Simulation summary

| Crystal | Symmetry | Case | Method | Remark | Average volume per atom [Å^3/atom] | measured |
|---|---|---|---|---|---|---|
| RhSnTe | P21/c | at a pressure of 1 GPa | DFT-r2SCAN | - | 22.4 | - |
| Co2PtCu | P4mm | - | DFT-PBEsol | - | 11.9 | - |
| AgAuCu3In | P3m1 | - | DFT-r2SCAN | - | 15.0 | - |
| Ta6PdPt | Pm-3 | uniaxial strain ∥ [111]: -0.8% | BEEF-vdW | - | 17.6 | - |
| V2Mn3CoGa2 | R3m | - | MACE-MPA-0 (machine-learned potential) | - | 12.3 | - |
| PtCu2 | P-3m1 | - | DFT-r2SCAN | - | 13.0 | - |
| C4H6N4O4 | R-3 | at a pressure of 6 GPa | r²SCAN+D3(BJ) | - | 7.6 | C4H6N4O4 (R-3) at ambient pressure: volume 9.41 Å³/atom (293 K, diffraction) |
| La2Y3LuO9 | P3m1 | -1.6% biaxial strain in the (10-10) plane | DFT-PBEsol | - | 13.9 | - |
| Ag5PO4F2 | Amm2 | uniaxial strain ∥ [100]: -3% | DFT-r2SCAN | - | 13.8 | - |
| RuPt4NiSi4 | Amm2 | - | r²SCAN+SOC | - | 14.3 | - |
| VWTi2C4 | R-3m | - | OFR2 | - | 9.8 | - |
| Li3N | P6/mmm | +1% biaxial strain in the (0001) plane | AM05 | - | 11.3 | unstrained Li3N (P6/mmm): volume 11.36 Å³/atom (diffraction) |
| Hf2Ir3CuSi4 | P-4m2 | - | HSEsol | - | 15.0 | - |
| CoPt2 | I4/mmm | - | MEAM (force field) | - | 14.0 | - |
| K2NiF4-type Ca2GeO4 | I4/mmm | uniaxial strain ∥ [110]: +1% | rigid-ion Morse (force field) | - | 11.8 | unstrained Ca2GeO4 (Pnma): volume 14.46 Å³/atom (295 K, diffraction) |
| CaIn2O4 | Fd-3m | - | DFT (LDA) | - | 13.8 | - |
| MgZn7O8 | Cm | ε_biax = -0.8% in the (100) plane | DFT-PBEsol | - | 11.8 | - |
| MnCoNi2 | Pmmm | +1.5% biaxial strain in the (001) plane | MACE-MPA-0 (machine-learned potential) | - | 11.7 | - |
| C2Si3 | Imma | at a pressure of 3 GPa | DFT-r2SCAN | - | 12.1 | - |
| CuGe2As3 | Cc | at a pressure of 1.5 GPa | DFT-r2SCAN | - | 21.5 | - |
| Hf2Te | C2/m | - | PET-OMat-S (machine-learned potential) | - | 24.2 | - |
| Na2SnI4 | Cmmm | - | DFT-r2SCAN | - | 38.6 | - |
| PbZnTe2 | R3m | ε_biax = +1% in the (0001) plane | r²SCAN+D3(BJ) | - | 34.9 | - |
| InAl6P7 | R3m | uniaxial strain ∥ [11-20]: -1% | DFT-PBEsol | - | 21.0 | - |
| Ag5SbSe4 | C2/m | - | DFT-r2SCAN | - | 22.3 | - |
| Nb2WAl12 | Cm | - | DFT-PBEsol | - | 16.5 | - |
| Au2PbGa2 | P63/mmc | - | vdW-DF3-opt1 | - | 21.6 | - |
| Nb2TiSe6 | C2/m | - | HSE06+D3(BJ) | - | 20.6 | - |
| ZrMn4In | F-43m | uudd state | DFT-r2SCAN | doubtful | 16.2 | - |
| CuMoO4 | C2/c | - | r²SCAN+rVV10 | - | 11.6 | CuMoO4 (P-1): volume 11.13 Å³/atom (diffraction) |
| Au2CuAgIn4Te8 | Amm2 | ε_biax = +3% in the (001) plane | DFT-r2SCAN | - | 33.3 | - |
| Ge3SeTe2 | Pmmn | - | DFT-r2SCAN | - | 25.9 | - |